Compound & Space group & Theory & Result & measured \\
\hline
orthorhombic Co2Ca2O5 & Pbcm, orthorhombic & r2SCAN+U & states at the Fermi level 0.091 per eV per atom & - \\
monoclinic Ga5Cu2Sc4 & P2/m, monoclinic & r2SCAN meta-GGA & electrons per atom (filled shells, Sc 3d) 1.9; band centre from the Fermi level (filled shells, Sc 3d) -1.94 eV; electrons per atom (filled shells, Cu 3d) 9.7; band centre from the Fermi level (filled shells, Cu 3d) -3.61 eV; electrons per atom (filled shells, Ga 4s) 1.2; band centre from the Fermi level (filled shells, Ga 4s) -6.42 eV & - \\
rhombohedral Pd4Hf3 & R-3, rhombohedral & r2SCAN meta-GGA & width of hyperbolic range 0.00 eV; mean interband ε2 from 800 to 2500 nm 43 & - \\
orthorhombic Sn3Pd5Ba2 & Ibam, orthorhombic & r2SCAN meta-GGA & states at the Fermi level per eV per atom of its element (Ba 5d) 0.47; states at the Fermi level per eV per atom of its element (Pd 4d) 0.23; states at the Fermi level per eV per atom of its element (Sn 5s) 0.040; states at the Fermi level per eV per atom of its element (Sn 5p) 0.72 & - \\
tetragonal GaNi9As2 & P4/mmm, tetragonal & r2SCAN meta-GGA & calculated band gap 0.0 eV & - \\
rhombohedral Ag2Cu9Y & R-3m, rhombohedral & r2SCAN meta-GGA & nearest neighbours (Cu–Cu) 2.42 Å; nearest neighbours (Cu–Ag) 2.83 Å; nearest neighbours (Y–Cu) 2.86 Å & - \\
monoclinic ordered Sc3AsSe1.5S0.5 & C2/m, monoclinic & r2SCAN meta-GGA & bulk modulus 90 GPa & - \\
K2ZnSnSe4 & I-42m & r2SCAN+rVV10 & electrons per atom (filled shells, Sn 5p) 2.1; electrons per atom (filled shells, Se 4p) 4.9; band centre from the valence band top (filled shells, Se 4p) -1.65 eV & - \\
triclinic C13H12Br2N4OZn & P-1, triclinic & r2SCAN+rVV10 shifted to the HSE06 gap & refractive index at 589 nm (at 33° from b) 1.65; refractive index at 589 nm (at 47° from a) 1.99; refractive index at 589 nm (at 27° from c) 2.80 & - \\
tetragonal GaZr4Ge & P4/mcc, tetragonal & r2SCAN meta-GGA & reflectance (450 nm) 50 %; reflectance (550 nm) 48 %; reflectance (633 nm) 49 %; reflectance (650 nm) 49 % & - \\
tetragonal InZnLa6 & I4/mmm, tetragonal & r2SCAN meta-GGA & electrons per atom (filled shells, In 5s) 1.2; band centre from the Fermi level (filled shells, In 5s) -5.47 eV; electrons per atom (filled shells, In 5p) 2.1; band centre from the Fermi level (filled shells, In 5p) -1.44 eV & - \\
rhombohedral NbLiF6 & R-3, rhombohedral & r2SCAN meta-GGA & bulk modulus 12 GPa & - \\
tetragonal Ga2AuCuSe4 & I-42m, tetragonal & r2SCAN meta-GGA & interband ε2 (3 eV) 5.1; interband ε2 (5 eV) 9.5 & - \\
rhombohedral RuTlCs2I6 & R-3, rhombohedral & r2SCAN+rVV10 & field gradient Vzz (Cs) 0.50 ×10²¹ V/m²; field gradient's asymmetry (Cs) 0.35; quadrupole coupling size (Cs) 0.042 MHz; highest NQR line (Cs) 0.009 MHz; field gradient Vzz (Tl) 0.70 ×10²¹ V/m²; field gradient's asymmetry (Tl) 0.20 & - \\
rhombohedral NaK2AsI6 & R3, rhombohedral & r2SCAN+rVV10 & quadrupole coupling size (As) 2.42 MHz; highest NQR line (As) 1.21 MHz & - \\
LaTaVGe2 & I-4m2 & r2SCAN meta-GGA & mean Bader basin volume (La) 21.5 Å³; mean Bader basin volume (Ta) 19.0 Å³; mean Bader basin volume (V) 13.5 Å³; mean Bader basin volume (Ge) 23.0 Å³ & - \\
monoclinic GaCuCa2 & P21/m, monoclinic & r2SCAN meta-GGA & resistivity times mean free path along worst axis 53.5 ×10⁻¹⁶ Ω m² & - \\
monoclinic Ni7Hf2 & C2/m, monoclinic & r2SCAN meta-GGA & energy of formation -0.4 eV/atom & formation enthalpy = -396.9 kJ/mol, or -0.4571 eV/atom (298 K, direct synthesis calorimetry) \\
monoclinic AmFr2B2O7 & C2/c, monoclinic & r2SCAN meta-GGA & electrons per atom (filled shells, Am 6d) 1.6; band centre from the valence band top (filled shells, Am 6d) -4.20 eV; electrons per atom (filled shells, Am 5f) 5.8; band centre from the valence band top (filled shells, Am 5f) -2.01 eV; electrons per atom (filled shells, B 2p) 1.1; band centre from the valence band top (filled shells, B 2p) -4.50 eV & - \\
monoclinic MnCdRbCl5 & C2/c, monoclinic & HSE06 hybrid DFT & calculated least direct gap 4.52 eV & - \\
cubic Rh4Sm3Ge13 & Pm-3n, cubic & r2SCAN meta-GGA & volume 18 Å³/atom & - \\
hexagonal Ti4SnC2Bi & P-6m2, hexagonal & r2SCAN meta-GGA & resistivity times mean free path along worst axis 59.5 ×10⁻¹⁶ Ω m² & - \\
VCoSb & F-43m & r2SCAN meta-GGA & interband ε2 (3 eV) 20; interband ε2 (5 eV) 7.9 & - \\
tetragonal Al6PtLa & P4/mmm, tetragonal & r2SCAN meta-GGA & mean Bader charge (La) 1.35 e; mean Bader charge (Pt) -4.29 e & - \\
InAl3P4 & P-43m & r2SCAN meta-GGA & bulk modulus 84 GPa & - \\
orthorhombic Ir5CrTi6 & Cmmm, orthorhombic & r2SCAN meta-GGA & states at the Fermi level per eV per atom of its element (Ti 3d) 0.74; states at the Fermi level per eV per atom of its element (Cr 3d) 0.27; states at the Fermi level per eV per atom of its element (Ir 5d) 0.35 & - \\
C18H13Br & P-1 & r2SCAN+rVV10 & mean Bader charge (C) -0.04 e; mean Bader charge (H) 0.06 e; mean Bader charge (Br) -0.10 e & - \\
KHg2O2I & P6222 & r2SCAN+rVV10 & field gradient Vzz (K) 2.52 ×10²¹ V/m²; field gradient's asymmetry (K) 0.15; quadrupole coupling size (K) 3.67 MHz; highest NQR line (K) 1.84 MHz; field gradient Vzz (O) -13.0 ×10²¹ V/m²; field gradient's asymmetry (O) 0.92 & - \\
orthorhombic NbTa14Ti & Cmmm, orthorhombic & r2SCAN meta-GGA & calculated band gap with spin-orbit coupling 0.00 eV & - \\
Sc4Ru2Sn5 & P2/m & r2SCAN meta-GGA & states at the Fermi level per eV per atom of its element (Sc 3d) 0.52; states at the Fermi level per eV per atom of its element (Ru 4d) 0.53; states at the Fermi level per eV per atom of its element (Sn 5s) 0.061; states at the Fermi level per eV per atom of its element (Sn 5p) 0.32 & - \\
Y3Cu3Ga & C2/m & r2SCAN meta-GGA & unscreened plasma energy of free electrons 2.87 eV; least unscreened plasma energy over polarisations 2.15 eV; lowest plasmon 13.11 eV; plasmonic quality −ε1/ε2 at 633 nm 0.66; sunlight absorbed by an opaque piece 38 %; daylight through a 10 nm film 40 % & - \\
CuAlSeS & I212121 & r2SCAN meta-GGA & quadrupole coupling size (Al) 0.910 MHz; highest NQR line (Al) 0.260 MHz; field gradient Vzz (Se) 9.39 ×10²¹ V/m²; field gradient's asymmetry (Se) 0.91; field gradient Vzz (S) -4.65 ×10²¹ V/m²; field gradient's asymmetry (S) 0.64 & - \\